HSEsol predicts that Cl₆SeTl₂ (space group No. 225) has an average volume per atom of 26.2 Å³/atom. r²SCAN predicts that Co3NiAlGe3 (space group R3) has an average volume per atom of 12.0 Å³/atom. r²SCAN predicts that Y2Zr2Rh (space group I4/mmm) has an average volume per atom of 24.5 Å³/atom. r²SCAN predicts that DyMgPd (space group P-62m) has an average volume per atom of 21.4 Å³/atom. r2SCAN+rVV10 gives BiO₂Sc₂ (space group No. 139) an average volume per atom of 16.9 Å³/atom. r²SCAN gives Al₃Ba₃Si₂ (space group No. 63) an average volume per atom of 29.9 Å³/atom. r2SCANh predicts that KTbTe₃Zn (space group No. 63) has an average volume per atom of 33.6 Å³/atom. r²SCAN gives La₂Sb₂Y (space group No. 127) an average volume per atom of 31.9 Å³/atom. r²SCAN predicts that Hg4Se3S (space group P3221) has an average volume per atom of 27.4 Å³/atom. r²SCAN gives InIr (space group No. 221) an average volume per atom of 16.8 Å³/atom. optB86b-vdW predicts that LuPdGa2 (space group Cmcm) has an average volume per atom of 17.7 Å³/atom. r²SCAN predicts that DyIr₂Si₂ (space group No. 129) has an average volume per atom of 16.5 Å³/atom. r2SCAN+rVV10 gives Cd₅S₄Se (space group No. 160) an average volume per atom of 25.7 Å³/atom. r2SCAN+rVV10 predicts that half-Heusler VRuSb (space group F-43m) has an average volume per atom of 17.9 Å³/atom. r²SCAN predicts that IrMgZn₂ (space group No. 63) has an average volume per atom of 16.3 Å³/atom. HSE06+D3 predicts that N₂O₃Ti₃ (space group No. 63) has an average volume per atom of 11.1 Å³/atom. r²SCAN predicts that Pt5Ge (space group C2/m) has an average volume per atom of 15.3 Å³/atom. r²SCAN predicts that Zr3Rh3In (space group Cmcm) has an average volume per atom of 18.8 Å³/atom. r²SCAN gives SbSe₃Y (space group No. 11) an average volume per atom of 29.5 Å³/atom. r2SCAN+U gives AlFe₂O₄ spinel (space group No. 227) an average volume per atom of 10.2 Å³/atom. r²SCAN gives Se₂SrTl₂ (space group No. 166) an average volume per atom of 32.6 Å³/atom. r2SCAN+rVV10 predicts that Ag₂HgSiTe₄ (space group No. 82) has an average volume per atom of 31.0 Å³/atom. r²SCAN gives Ag an average volume per atom of 17.3 Å³/atom. In experiments on Ag (Fm-3m), the volume is 17.05 Å³/atom (293 K, diffraction). r2SCAN+U gives MgO₇V₃ (space group No. 62) an average volume per atom of 12.0 Å³/atom. r²SCAN predicts that AuPt₆Sn (space group No. 225) has an average volume per atom of 16.1 Å³/atom. r2SCAN+U gives Cu3MgO4 (space group P42/m) an average volume per atom of 10.1 Å³/atom. r²SCAN gives BN₃Ti₆ (space group No. 11) an average volume per atom of 11.4 Å³/atom. r²SCAN gives AgCd₅ (space group No. 8) an average volume per atom of 20.3 Å³/atom. r²SCAN gives Al₄GaSb₅ (space group No. 82) an average volume per atom of 29.3 Å³/atom. r2SCANh gives 8H-SZn (space group No. 186) an average volume per atom of 19.6 Å³/atom. Experiment gives it a volume of 19.71 Å³/atom (8-layer polytype, diffraction). r2SCAN+rVV10 gives PrSmS3 (space group Pnma) an average volume per atom of 23.4 Å³/atom. HSE gives CdO₃Zn₂ (space group No. 9) an average volume per atom of 13.2 Å³/atom.